Computed values

Task: estimate the DFT-r2SCAN result for Rh2Ir2Si3Sb in No. 14.
Answer: formation energy -0.72 eV/atom

Q: What does DFT-r2SCAN give for CuAlSi2P4 in No. 82?
A: The bulk modulus is 103 GPa.

Task: estimate the DFT-HSE06 result for GaAlGeSiSe2 in No. 166.
Answer: theoretical band gap 0.91 eV

Q: What does r²SCAN+rVV10 give for KLa7Pt2Rh2Te6 in P-3m1?
A: The shear modulus is 20 GPa and the Young's modulus is 55 GPa.

Q: What does HSE06+D3 give for NaCuMgSnS4 in No. 82?
A: The theoretical band gap is 2.17 eV.

Task: estimate the DFT-r2SCAN result for iron palladium in No. 12.
Answer: net magnetic moment 1.68 μB/atom
Measurements on FePd (disordered fcc, Fm-3m) find a saturation moment per atom of 1.5 μB (298 K, atomically disordered).

Task: estimate the DFT-r2SCAN result for Sr2LaV2O7 in No. 139.
Answer: volume 12.6 Å³/atom

Task: estimate the DFT-r2SCAN result for Sr2Y2Sc6In4O3 in No. 139.
Answer: density 5.06 g/cm³, cohesive energy 4.64 eV/atom and states at Fermi level 0.268 per eV per atom

Task: estimate the DFT-HSE06 result for Ag2TiTeO6 in No. 146.
Answer: theoretical band gap 2.45 eV

Q: What does an estimate of Ce³⁺'s light (r²SCAN+U ΔSCF and a learned potential's force constants) give for BaLuGaO4 in No. 62?
A: The estimated Stokes shift of Ce³⁺ is 0.54 eV and the estimated width of each of Ce³⁺'s two emission bands at 300 K is 310 meV.

Q: What does DFT-r2SCAN give for the (210) surface of TiCr2 in Fd-3m (no spin)?
A: The surface energy is 3.37 J/m2.

Task: estimate the DFT-r2SCAN result for dinickel silicide in No. 62.
Answer: root-mean-square Fermi velocity 3.98 10⁵ m/s, plasma frequency along a 4.44 eV, plasma frequency along b 4.54 eV and plasma frequency along c 4.22 eV

Q: What does DFT-HSE06 give for Cs(H2S)2(SeH) in No. 26?
A: The formation energy is -0.39 eV/atom.

Q: What does r²SCAN+rVV10 give for Ba2Mg8Mn3Rh6Pd6 in No. 166 (remark: the magnetic order is undecided)?
A: The net magnetic moment is 0.20 μB/atom.

Task: estimate the DFT-r2SCAN result for a Ba2SrB6S12(0001) slab in No. 148.
Answer: surface energy 0.22 J/m2

Q: What does DFT-r2SCAN give for a neutral niobium vacancy defect (v_Nb) in Nb5Ge3 in No. 140?
A: The change of the net moment by a vacancy is 0.00 μB.

Q: What does DFT-r2SCAN give for an YHfPd6(02-21) slab in No. 166?
A: The surface energy is 1.83 J/m2.

Q: What does DFT-r2SCAN give for Ni8Ru in No. 139?
A: The bulk modulus is 221 GPa.

Q: What does DFT-r2SCAN give for a neutral zinc vacancy defect (v_Zn) in BiZnAsO6 in No. 163 (Zn-rich)?
A: The formation energy is 6.11 eV.

Task: estimate the DFT-r2SCAN result for Yb4ZrN4 in C2/m.
Answer: density 10.13 g/cm³, energy above competing phases 38 meV/atom, cohesive energy 5.23 eV/atom and states at Fermi level 1.67 per eV per atom

Task: estimate the r²SCAN+rVV10 result for lanthanum monosilicide in No. 141.
Answer: net magnetic moment 0.00 μB/atom

Task: estimate the r²SCAN+U+rVV10 result for LaCuO2 in No. 11.
Answer: bulk modulus 100 GPa
Measurements on LaCuO2 (delafossite, R-3m) find a bulk modulus of 154 GPa (powder, 298 K, 3rd-order Birch-Murnaghan fit, high-pressure XRD).

Task: estimate the DFT-r2SCAN result for Zr11TiGe2N4Te2 in No. 25.
Answer: density 7.24 g/cm³, energy above competing phases 41 meV/atom, cohesive energy 6.18 eV/atom and states at Fermi level 0.34 per eV per atom

Task: estimate the DD-RSH-CAM with spin-orbit coupling result for Ca4MgTe5 in No. 166.
Answer: theoretical excess of the least direct gap over the band gap by DD-RSH-CAM 0.79 eV